With HSE06 hybrid DFT, we obtain for a (100)-oriented surface of IrCuS2 (space group No. 12) (11.7 Å slab) a theoretical Eg^dir of 1.516 eV.
Calculations on the (110) surface of K2GeF6 (space group Fm-3m) (8.7 Å film) with HISS yield a theoretical Eg^dir of 9.641 eV.
Calculations on a (010)-oriented surface of SnPb4Se2Te3 (space group No. 8) (4.4 Å slab) with DFT (PBEsol) yield a theoretical Eg^dir of 1.201 eV.
With r2SCAN+D3(BJ), we obtain for an ultrathin sheet of ordered W0.5Mo0.5S2 (space group No. 7) (number of layers: 1) a theoretical Eg^dir of 1.875 eV. Experiment gives bulk W0.5Mo0.5S2 (alloy, P63/mmc) a smallest direct gap of 1.85 eV (photoluminescence).
Calculations on the (010) surface of In3GaP3Sb (space group Amm2) (8.4 Å film) with r2SCAN meta-GGA yield a theoretical Eg^dir of 0.591 eV.
Calculations on the (100) surface of ScSeS (space group P-1) (7.4 Å film) with HSE12 yield a theoretical Eg^dir of 1.752 eV.
Calculations on Zr2N2O (space group No. 139) with GAM yield a theoretical Eg^dir of 2.026 eV.
Calculations on a (010)-oriented surface of Sn2SrBa2Sb4 (space group No. 12) (10.7 Å slab) with r2SCAN meta-GGA yield a theoretical Eg^dir of 0.251 eV.